Calculated properties

crystal & space group & functional & volume per atom [Å³/atom] & experiment \\
\hline
Tl$_2$AgTaS$_4$ (thallium silver tantalum sulfide) & Fddd & r²SCAN+rVV10 & 26.7 & Tl2AgTaS4 (P21/c): volume = 25.83 Å³/atom (diffraction) \\
AlPbB$_2$O$_5$F & Pmn2$_1$ & PBE & 12.3 & - \\
intermetallic FeRhPtCu & F$\bar{4}$3m & r2SCAN & 13.3 & - \\
CrRh$_6$ZnC (chromium rhodium zinc carbide) & F$\bar{4}$3m & PBE & 13.3 & - \\